Calculated properties

Task: estimate the Boltzmann equation in PBEsol result for cubic Sc₂O₃ (temperature: 300).
Answer: mean lattice thermal conductivity at 300 K by the Boltzmann equation in PBEsol 13.19 W/(m K), lattice thermal conductivity in its worst direction at 300 K by the Boltzmann equation in PBEsol 13.19 W/(m K), ratio of the best direction's lattice thermal conductivity to the worst's at 300 K by the Boltzmann equation in PBEsol 1.00, mean width of the phonons, as a share of their frequency, at 300 K by the Boltzmann equation in PBEsol 1.20 % and share of the lattice thermal conductivity that is tunnelling between modes at 300 K by the Boltzmann equation in PBEsol 9.00 %
Measurements on it find a thermal conductivity of 17 W/(m K) (polycrystal, 300 K).

Q: What does Boltzmann equation in PBEsol give for CuBeAuSiTe₄ (I4̄) (temperature: 300)?
A: The mean lattice thermal conductivity at 300 K by the Boltzmann equation in PBEsol is 2.44 W/(m K), the lattice thermal conductivity in its worst direction at 300 K by the Boltzmann equation in PBEsol is 1.94 W/(m K), the ratio of the best direction's lattice thermal conductivity to the worst's at 300 K by the Boltzmann equation in PBEsol is 1.39, the mean width of the phonons, as a share of their frequency, at 300 K by the Boltzmann equation in PBEsol is 1.89 % and the share of the lattice thermal conductivity that is tunnelling between modes at 300 K by the Boltzmann equation in PBEsol is 2.44 %.

Task: estimate the Boltzmann equation in PBEsol result for AgAuGaAlTe₄ (I4̄) (temperature: 300).
Answer: mean lattice thermal conductivity at 300 K by the Boltzmann equation in PBEsol 1.04 W/(m K), lattice thermal conductivity in its worst direction at 300 K by the Boltzmann equation in PBEsol 0.94 W/(m K), ratio of the best direction's lattice thermal conductivity to the worst's at 300 K by the Boltzmann equation in PBEsol 1.16, mean width of the phonons, as a share of their frequency, at 300 K by the Boltzmann equation in PBEsol 4.31 % and share of the lattice thermal conductivity that is tunnelling between modes at 300 K by the Boltzmann equation in PBEsol 8.27 %

Task: estimate the Boltzmann equation in PBEsol result for ZnGa₄ON₄ (R3m) (temperature: 300, grain: 20).
Answer: mean lattice thermal conductivity at 300 K by the Boltzmann equation in PBEsol 69.95 W/(m K), lattice thermal conductivity in its worst direction at 300 K by the Boltzmann equation in PBEsol 48.45 W/(m K), ratio of the best direction's lattice thermal conductivity to the worst's at 300 K by the Boltzmann equation in PBEsol 1.67, mean width of the phonons, as a share of their frequency, at 300 K by the Boltzmann equation in PBEsol 0.48 %, share of the lattice thermal conductivity that is tunnelling between modes at 300 K by the Boltzmann equation in PBEsol 0.15 % and mean lattice thermal conductivity in grains of 20 nm at 300 K by the Boltzmann equation in PBEsol 11.23 W/(m K)

Task: estimate the Boltzmann equation in PBEsol result for L21 Ru₂TiSn (temperature: 300) (remark: without scattering by electrons).
Answer: mean lattice thermal conductivity at 300 K by the Boltzmann equation in PBEsol 17.93 W/(m K), lattice thermal conductivity in its worst direction at 300 K by the Boltzmann equation in PBEsol 17.93 W/(m K) and ratio of the best direction's lattice thermal conductivity to the worst's at 300 K by the Boltzmann equation in PBEsol 1.00

Q: What does Boltzmann equation in PBEsol give for Au3TaTe4 (P-43m) (temperature: 300)?
A: The mean lattice thermal conductivity at 300 K by the Boltzmann equation in PBEsol is 2.23 W/(m K), the lattice thermal conductivity in its worst direction at 300 K by the Boltzmann equation in PBEsol is 2.23 W/(m K), the ratio of the best direction's lattice thermal conductivity to the worst's at 300 K by the Boltzmann equation in PBEsol is 1.00, the mean width of the phonons, as a share of their frequency, at 300 K by the Boltzmann equation in PBEsol is 2.38 % and the share of the lattice thermal conductivity that is tunnelling between modes at 300 K by the Boltzmann equation in PBEsol is 2.24 %.

Q: What does Boltzmann equation in PBEsol give for ScAlTeO₆ (P312) (temperature: 300)?
A: The mean lattice thermal conductivity at 300 K by the Boltzmann equation in PBEsol is 12.26 W/(m K), the lattice thermal conductivity in its worst direction at 300 K by the Boltzmann equation in PBEsol is 9.96 W/(m K), the ratio of the best direction's lattice thermal conductivity to the worst's at 300 K by the Boltzmann equation in PBEsol is 1.35, the mean width of the phonons, as a share of their frequency, at 300 K by the Boltzmann equation in PBEsol is 0.97 % and the share of the lattice thermal conductivity that is tunnelling between modes at 300 K by the Boltzmann equation in PBEsol is 1.61 %.

Task: estimate the Boltzmann equation in PBEsol result for KGaV2O7 (P21/c) (temperature: 300).
Answer: mean lattice thermal conductivity at 300 K by the Boltzmann equation in PBEsol 1.11 W/(m K), lattice thermal conductivity in its worst direction at 300 K by the Boltzmann equation in PBEsol 0.90 W/(m K), ratio of the best direction's lattice thermal conductivity to the worst's at 300 K by the Boltzmann equation in PBEsol 1.59, mean width of the phonons, as a share of their frequency, at 300 K by the Boltzmann equation in PBEsol 7.67 % and share of the lattice thermal conductivity that is tunnelling between modes at 300 K by the Boltzmann equation in PBEsol 63.39 %

Task: estimate the Boltzmann equation in PBEsol result for ScAlO3 (C2/m) (temperature: 300, grain: 20).
Answer: mean lattice thermal conductivity at 300 K by the Boltzmann equation in PBEsol 22.04 W/(m K), lattice thermal conductivity in its worst direction at 300 K by the Boltzmann equation in PBEsol 14.76 W/(m K), ratio of the best direction's lattice thermal conductivity to the worst's at 300 K by the Boltzmann equation in PBEsol 2.13, mean width of the phonons, as a share of their frequency, at 300 K by the Boltzmann equation in PBEsol 1.00 %, share of the lattice thermal conductivity that is tunnelling between modes at 300 K by the Boltzmann equation in PBEsol 2.00 % and mean lattice thermal conductivity in grains of 20 nm at 300 K by the Boltzmann equation in PBEsol 7.86 W/(m K)

Q: What does Boltzmann equation in PBEsol give for Sr4PtAs2 (I-42d) (temperature: 300)?
A: The mean lattice thermal conductivity at 300 K by the Boltzmann equation in PBEsol is 1.01 W/(m K), the lattice thermal conductivity in its worst direction at 300 K by the Boltzmann equation in PBEsol is 0.94 W/(m K), the ratio of the best direction's lattice thermal conductivity to the worst's at 300 K by the Boltzmann equation in PBEsol is 1.23, the mean width of the phonons, as a share of their frequency, at 300 K by the Boltzmann equation in PBEsol is 2.66 % and the share of the lattice thermal conductivity that is tunnelling between modes at 300 K by the Boltzmann equation in PBEsol is 22.49 %.

Task: estimate the Boltzmann equation in PBEsol result for Ba₃(AsO₄)₂ (R3̄m) (temperature: 300).
Answer: mean lattice thermal conductivity at 300 K by the Boltzmann equation in PBEsol 0.95 W/(m K), lattice thermal conductivity in its worst direction at 300 K by the Boltzmann equation in PBEsol 0.91 W/(m K), ratio of the best direction's lattice thermal conductivity to the worst's at 300 K by the Boltzmann equation in PBEsol 1.12, mean width of the phonons, as a share of their frequency, at 300 K by the Boltzmann equation in PBEsol 7.66 % and share of the lattice thermal conductivity that is tunnelling between modes at 300 K by the Boltzmann equation in PBEsol 33.61 %